Calculated properties

Rb2HgZn3F12 (No. 11)
functional: r²SCAN
saturation magnetization: 0.086 T
spin polarization P at the Fermi energy: -94 %

Ca3Rh2Ge2 (No. 57)
functional: r²SCAN
resistivity–mean free path product along the worst axis: 104 ×10⁻¹⁶ Ω m²

MnPdTe2 (No. 160)
functional: r2SCAN+rVV10
remark: metallic, and in good metals electrons carry most of the heat
B/G ratio: 2.66
longitudinal speed of sound: 2.77 km s⁻¹
transverse sound velocity: 1.39 km s⁻¹
average acoustic velocity: 1.55 km s⁻¹
Debye temperature (ΘD): 157 K
κL,min: 0.35 W m-1 K-1

Zr4MnZn3 (P4/mmm)
functional: r²SCAN
EFG tensor eigenvalue Vzz for Mn: -1.32 ×10²¹ V/m²
(Vxx − Vyy)/Vzz at the Mn site: 0.00
absolute value of eQV_zz/h at the manganese nucleus: 10.6 MHz
highest NQR transition frequency for Mn: 3.17 MHz

Ba2CuSi (No. 38)
functional: r²SCAN
average volume per atom: 31.1 Å³ per atom

TlBa2CuO5 (No. 123)
functional: r²SCAN
net spin moment with SOC: 0.40 μB per formula unit

Mg2CoGa (P63/mmc)
functional: r²SCAN
Curie–Weiss temperature: -207 K

C6H3O2NCl2 (No. 2)
functional: r2SCAN+rVV10
calculated Eg: 2.40 eV

Y2Ir4InSn3 (No. 115)
functional: r²SCAN
calculated Eg (with SOC): 0.00 eV

ZnIn3 (No. 62)
functional: r²SCAN
resistivity–mean free path product along the worst axis: 11.2 ×10⁻¹⁶ Ω m²

CaIr2Zn3 (No. 191)
functional: r²SCAN
density of states at the Fermi level with spin-orbit coupling: 0.57 per eV per atom
E_coh (SOC): 3.63 eV per atom

Zr2Ni3Si5 (Ibam)
functional: r²SCAN
E_form: -0.69 eV per atom

K3Tl3MnBr8 (R-3m)
functional: r2SCAN with spin–orbit coupling
magnetocrystalline anisotropy energy per unit volume: 0.0025 MJ/m³
MCA energy: 0.0087 meV per magnetic atom
μ₀M_spin: 0.11 T

Sc8P4S3 (No. 12)
functional: r²SCAN
L* (CIELAB colour): 60
CIELAB a*: -1
yellowness (b*): -4
C*ab: 5

Ca2CoZrO6 (No. 14)
functional: r2SCAN+U
a-axis hole effective mass: 3.5 m_0
b-axis hole mass mh,b: 4.4 m_0
mh* (⊥ ab plane): 13 m_0

Cu2Mn2O7 (No. 43)
functional: r2SCAN+U
mean Bader effective charge QB of Cu: 1.29 e
mean Bader effective charge QB of Mn: 2.02 e
mean Bader effective charge QB of O: -0.95 e

ZrNiRuGa (No. 216)
functional: r²SCAN
L* (CIELAB colour): 74
CIELAB a*: 1
yellowness (b*): -3
C*ab: 3

MgZr5Zn6 (Immm)
functional: r²SCAN
average interband dielectric loss factor ε″ over the 800–2500 nm band: 32

YScCu2As4 (No. 99)
functional: r²SCAN
interband ε2 at 3 eV: 15
interband ε2 at 5 eV: 8.6

CuPuF5 (C2/c)
functional: r²SCAN
saturation magnetization: 0.42 T
spin polarization P at the Fermi energy: 100 %

Cs4Nb3Si4O17 (No. 12)
functional: r²SCAN
E_form: -2.83 eV per atom

(NH4)4P4S8·2H2O (Pbam)
functional: r2SCAN+rVV10
average volume per atom: 13.0 Å³ per atom
observed: volume = 13.23 Å³/atom (diffraction)

BaMg3Al (No. 11)
functional: r²SCAN
E_form: -0.09 eV per atom

Y2Fe5Al5 (No. 47)
functional: r²SCAN
distance between the nearest iron and aluminum atoms: 2.52 Å
minimum Fe–Fe interatomic distance: 2.56 Å
minimum Al–Al interatomic distance: 2.65 Å
distance between the nearest yttrium and aluminum atoms: 2.89 Å